| formula | space group | case | expt. | method | remark | result |
|---|---|---|---|---|---|---|
| Be2Cd2Se3Te | Pmm2 | - | - | PBE+D3(BJ) | - | effective mass of electrons 0.13 m₀ |
| AgP2 | P21/c | (001) facet, slab thickness = 7.2 Å | - | PBE+D3 | - | ionization potential 5.12 eV |
| PtCrSe4 | P-3m1 | Br incorporated on the Se sublattice (next to 3 Cr), site fraction 1/16 | - | rev-vdW-DF2 | - | substitution energy E_sub -0.69 eV |
| Be3PAs | Pmm2 | - | - | GGA-PBE | - | unit-cell parameter a 3.608 angstrom; unit-cell edge length b 3.651 angstrom; c-axis length 5.290 angstrom; crystallographic density Dx 3.168 g/cm3; average nearest-neighbor distance 2.225 angstrom; mean nearest-neighbour (NN) distance of arsenic for a coordination number of 6 2.280 angstrom |
| InS | P63/mmc | ultrathin sheet, layer count 2 | - | r2SCAN+rVV10 | - | mh* (harmonic average over directions) 4.593 m₀ |
| VBiO4 | P4/nbm | (100) facet, slab thickness = 11.2 Å | - | GGA-PBE | - | E_vac − E_CBM 5.50 eV |
| Ga3AlN4 | C2/m | (010) surface, 7.5 Å film | Al0.25Ga0.75N (alloy, P63mc): work function 3.2 eV (film, (0001) face, Si-doped n-type, Al/Ga-polarity, 20 nm strained on GaN, cleaned surface, UPS) | LDA | - | electron work function 4.91 eV |
| K2MgCl4 | I4/mmm | (100) surface, 12.3 Å film | - | GGA-PBEsol | - | surface energy per unit area 0.20 J m⁻² |
| PbB2SnO6 | R-3 | neutral B vacancy, 40-atom cell, from the pure elements | - | SCAN | doubtful: it includes the strain energy of another functional's geometry | defect formation enthalpy ΔHf 10.76 eV |
| KBa3Ru2O9 | P63/mmc | neutral O vacancy (6-fold site), 30-atom cell | - | HSE03 | - | calculated largest eigenvalue gap in the neighborhood of the Fermi level 0.858 eV; calculated highest occupied to lowest unoccupied eigenvalue gap 0.000 eV; net spin magnetisation per cell 10 Bohr magnetons; max. atomic spin moment ms 1.321 Bohr magnetons |
| ThCoSn | P-62m | Ga substituting for Sn, 1 in 9 | - | GGA-PBEsol | - | substitution energy E_sub 0.00 eV |
| Al4Ba | I4/mmm | Si incorporated on the Al sublattice (5-fold site), site fraction 1/20 | - | GGA-PBEsol | - | mean density of states in a window of roughly ±0.4 eV centred on EF 0.319 states/eV per atom |
| KCO2 | Pbam | - | volume 14.35 Å³/atom (diffraction) | MACE-MPA-0 (machine-learned potential) | - | volume per atom 15.1 Å³ per atom |
| ordered Zr0.5Ti0.5O2 | Pmn21 | (100) facet, slab thickness = 5.8 Å | bulk Zr0.5Ti0.5O2 (alloy, Pbcn): band gap 3.65 eV (diffuse reflectance at room temperature) | GGA-PBEsol | - | calculated minimum vertical band gap 4.108 eV |
| FeB-type TiSi | - | - | formation enthalpy -39.2 kcal/mol (orthorhombic) | LDA | - | ΔHf -0.86 eV per atom |
| BiPb | Fm-3m | (001) facet, slab thickness = 9.6 Å | - | LDA | doubtful | mean density of states in a window of roughly ±0.2 eV centred on EF 0.743 states/eV per atom |